Calculated properties

Crystal  Space group  Theory  Remark  Result  experimental value
CuSiO3·H2O  R-3  PBE+D3  -  E_form -1.5 eV atom⁻¹  formation enthalpy -324.8 kcal/mol for CuSiO3(H2O), or -1.761 eV/atom (dioptase)
hexagonal InGaO3  P6_3/mmc  rev-vdW-DF2  -  unit-cell parameter a 3.346 Å; length of lattice vector c 12.147 Å  a = 3.31, c = 12.039 Å (diffraction)
monoclinic CrF2  P2_1/c  PBE  -  unit-cell parameter a 3.735 Å; b 4.700 Å; β angle 120.21 deg  a = 3.513, b = 4.713, c = 5.565 Å (293 K, powder XRD, on the paper's own axes)
η-carbide-type Ti4Ni2O  -  PBE  -  E_form -1.1 eV atom⁻¹  -
fluorite CdF2  Fm-3m  r2SCAN  -  incompressibility 113 GPa  bulk modulus 100.53 GPa (fluorite, 295 K, isothermal, ultrasonic pulse)
L12 PdCu3  -  optB88-vdW  -  E_form -0.1 eV atom⁻¹  -
spinel CoCr2O4  -  BLYP  of the electrons alone, at long wavelengths  refractive index n 3.27; birefringence 0.000  -
orthorhombic BiO(IO3)  Pca2_1  PBE0  -  computed bandgap energy 4.5 eV  optical gap 3.17 eV (powder, indirect, hydrothermal 72 h, 52 nm crystallites, diffuse reflectance Tauc plot)
tetragonal CdSiP2  I-42d  HSE06  -  mean atomic volume 21 Å3/atom  -
perovskite KNiF3  Pm-3m  r2SCAN+D3  -  isotropic shear modulus 48.1 GPa; aggregate Young's modulus 123 GPa; Poisson coefficient ν in the isotropic approximation 0.278; c11 178 GPa; c12 49.3 GPa; c13 49.3 GPa  shear modulus 45.6 GPa (VRH average of elastic constants of Rousseau et al.), Poisson's ratio 0.273 (perovskite, 298 K, Hill average of measured single-crystal constants, ultrasonic pulse)
monoclinic MoF5  C2/m  r2SCAN-L  -  E_form -2.6 eV atom⁻¹  formation enthalpy -1387.4 kJ/mol (monoclinic, 298 K)
Y5Pb3  P63/mcm  SCAN  -  net magnetic moment μ 0.0 μB/atom  -